Calculated properties

ordered Cd0.2Zn0.8Se0.8Te0.2 in R3m, no. 160 by SOGGA (remark: doubtful: it includes the strain energy of another functional's geometry) → heat of formation -0.50 eV atom⁻¹
Sr2V2O7 in C2/m, Ti substituting for V, 1 in 6 by hybrid DFT (HSE06) → theoretical largest energy gap near the Fermi level 3.108 eV, theoretical occupied-unoccupied gap 1.831 eV, total spin magnetic moment of the cell 1 μB, largest atomic spin magnetic moment 0.480 μB [observed: undoped Sr2V2O7 (P-1): band gap 2.97 eV (powder, UV-visible absorption edge)]
InPd3 in Pmmn, no. 59 by DFT (PBEsol) → density of states within about 0.2 eV of the Fermi energy 0.428 states/eV per atom, Voigt–Reuss–Hill shear modulus 46.20 GPa, Hill-averaged Young's modulus 127.3 GPa, ν (Hill average) 0.377, aggregate compressional wave velocity VP 4.512 km/s, polycrystalline shear wave velocity 2.003 km/s
Zr2MnIn2S6(0 1 0) in C2/m, no. 12, 16.3 Å slab by r2SCAN+rVV10 (remark: not the ground state) → magnetic moment per atom 0.45 Bohr magnetons per atom
Li2KAsBr6 in R-3, no. 148 by DFT (PBEsol) → incompressibility 14 GPa
SrAg2GaGe in I4mm, neutral Ag vacancy, 25-atom cell, from the pure elements by hybrid DFT (HSE06) (remark: doubtful: it includes the strain energy of another functional's geometry) → energy of formation 0.97 eV
In3AlSc2N6 in P31m, no. 157 by WC (remark: doubtful: it includes the strain energy of another functional's geometry) → heat of formation -0.82 eV atom⁻¹
Sn2BaTe3(1 1 0) in Pmc2_1, no. 26, 4.1 Å slab by hybrid DFT (HSE06) → surface energy σ 0.20 J m-2
Ge6SnSe8, neutral selenium monovacancy (next to 2 Ge and 1 Sn) in a sheet, calculated in a cell of 30 atoms by hybrid DFT (HSE06) → EA 4.31 eV
CuBa2O3 in Immm, no. 71, selenium replacing oxygen (next to 1 Cu), substitution level 1/15 by DFT (PBEsol) → density of states within about 0.4 eV of the Fermi energy 0.128 states/eV per atom
Al2PdLa2(0 0 1) in C2/m, no. 12, 9.2 Å slab by DFT (r2SCAN) → density of states within about 0.2 eV of the Fermi energy 0.973 states/eV per atom
open-framework Si (Si24), vanadium at a substitutional site (site 2 of 3), substitution level 1/36 by MS-B86bl (remark: doubtful: it includes the strain energy of another functional's geometry) → substitution energy E_sub 2.84 eV
Sc3As2Se(0 1 0) in Immm, no. 71, 10.8 Å slab by DFT (PBEsol) → density of states within about 0.2 eV of the Fermi energy 0.272 states/eV per atom
CuRh4 in R-3m, no. 166 by HSE12s → density of states within about 0.2 eV of the Fermi energy 0.726 states/eV per atom
GdCsS2 in P6_3/mmc, no. 194, neutral cesium monovacancy, 32-atom simulation cell, with respect to the elemental phases by DFT (r2SCAN) → energy of formation 3.46 eV
VNb2HfC4(1 0 0) in I4/mmm, no. 139, 11.1 Å slab by MACE-MPA-0 (machine-learned potential) → surface energy σ 1.64 J m-2
Pd6Au5In in Immm, neutral In-on-Pd antisite (next to 6 Au, 2 In and 4 Pd), 36-atom cell by TASK → density of states within about 0.4 eV of the Fermi energy 0.283 states/eV per atom
GaAg2Ca(11-20) in R-3m, no. 166, 11.3 Å slab by MGGAC → work function φ 3.88 eV
Cu7Ag2(11-20) in P-31m, no. 162, 9.1 Å slab by DFT (r2SCAN) → surface energy σ 1.40 J m-2
Ag2Ca in Imma, no. 74, hafnium replacing calcium, substitution level 1/8 by DFT-LDA → density of states within about 0.4 eV of the Fermi energy 0.517 states/eV per atom
Y8C3NSe4 in R-3m, no. 166, chlorine replacing selenium (site 1 of 2), substitution level 1/8 by DFT (r2SCAN) → unit-cell parameter a 7.463 Å, cell length c 19.63 Å, avg. dopant–NN distance (6 neighbors) 2.953 Å, volume change per atom -0.486 %
Ca2SiTe3Se in Amm2, no. 38 by hybrid DFT (HSE06) (remark: doubtful: it includes the strain energy of another functional's geometry) → excess enthalpy over a mechanical mixture of Cmmm Ca2SiSe4 and Cmmm Ca2SiTe4 35.68 meV atom⁻¹
ordered Sc0.2In0.4Ga0.4N in Cm, no. 8 by DSH → theoretical band gap 2.45 eV
ordered YSc0.5Ga0.5N2 in C2/m, no. 12, neutral scandium on the gallium site, 32-atom simulation cell, with respect to the elemental phases by DFT-LDA (remark: doubtful: it includes the strain energy of another functional's geometry) → energy of formation -4.31 eV